Calculated properties

Task: estimate the HSE result for ordered Mg0.75Zn0.25O (space group Cmmm).
Answer: computed Eg 5.28 eV

Q: What does HSE give for ordered Hf0.5Ti0.5B2 (space group Pmmm)?
A: The average DOS within approximately ±0.2 eV of the Fermi level is 0.094 states/eV per atom, the shear modulus (VRH average) is 264.9 GPa, the isotropic Young's modulus in the Voigt–Reuss–Hill (VRH) scheme is 595.6 GPa, the Hill-averaged Poisson ratio is 0.124, the longitudinal acoustic velocity (polycrystalline average) is 8.715 km s⁻¹ and the polycrystalline shear wave velocity is 5.708 km s⁻¹.

Q: What does PET-OMat-S (machine-learned potential) give for MoCu3Zn2 (space group P4/mmm) (remark: without LO-TO splitting)?
A: The highest Γ-point phonon frequency is 228 1/cm.

Q: What does HSE give for Hf2ZrVN4 (space group Pmm2) (remark: doubtful: it includes the strain energy of another functional's geometry)?
A: The formation energy per atom is -1.50 eV/atom.

Task: estimate the GGA-PBEsol result for Mo2Si (space group I4/mcm) (on the lattice of Ta2Si) (remark: without LO-TO splitting).
Answer: highest Γ-point phonon frequency 409 1/cm

Task: estimate the HSE12s+SOC result for Ag4CaSb2 (space group R-3m).
Answer: average DOS within approximately ±0.2 eV of the Fermi level 0.092 states/eV per atom

Task: estimate the rMS-RPBEl result for NbIr2 (space group I4/mmm).
Answer: mean atomic volume 15.6 Å³ per atom

Measurements on unstrained WP2 (C2/m) find a volume of 14.60 Å³/atom (diffraction).
Q: What does HSE give for monoclinic tungsten diphosphide (+3% uniaxial strain along [100])?
A: The mean atomic volume is 14.7 Å³ per atom.

Task: estimate the rigid-ion Morse (force field) result for Ca3Sc4O9 (space group R3).
Answer: minimum optical phonon frequency ω_min at the Γ point (imaginary modes negative) 142.2 1/cm

Q: What does r2SCAN+rVV10 give for Rh2Au3 (space group I4/mmm) (remark: doubtful: it includes the strain energy of another functional's geometry)?
A: The formation energy per atom is 0.18 eV/atom.

Task: estimate the r2SCAN+D3(BJ) result for NbWSSe3 (space group P3m1) (at 4 GPa).
Answer: mean atomic volume 19.2 Å³ per atom

Task: estimate the GGA-PBEsol result for AgInSiTe4 (space group I-4).
Answer: elastic modulus C13 23.78 GPa, elastic modulus C33 44.52 GPa, elastic modulus C44 21.92 GPa, Hill-averaged Poisson ratio 0.268, longitudinal acoustic velocity (polycrystalline average) 3.091 km s⁻¹ and polycrystalline shear wave velocity 1.739 km s⁻¹

Measurements on CdP2 (P43212) find a thermal conductivity of 15 W/(m K) (single crystal, 300 K).
Q: What does PET-OMAD-S (machine-learned potential) give for CdP2 (space group Pna21)?
A: The κl,avg (300 K) is 7.611 W/m·K and the isotopically pure lattice thermal conductivity κ_pure at 300 K, averaged over x, y and z is 7.780 W/m·K.

Experimentally, unstrained CdS (F-43m) has a volume of 24.81 Å³/atom (diffraction).
Q: What does r2SCAN+D3(BJ) give for zinc-blende CdS (space group F-43m) (-2% uniaxial strain along [001])?
A: The mean atomic volume is 24.9 Å³ per atom.

Q: What does r²SCAN give for Zr3WSSe7 (space group Pm) (on the lattice of Mo3WSSe7)?
A: The average DOS within approximately ±0.4 eV of the Fermi level is 0.435 states/eV per atom.

Q: What does SevenNet-l3i5 (machine-learned potential) give for ZrNb3C4 (space group I4/mmm)?
A: The formation energy per atom is -0.62 eV/atom.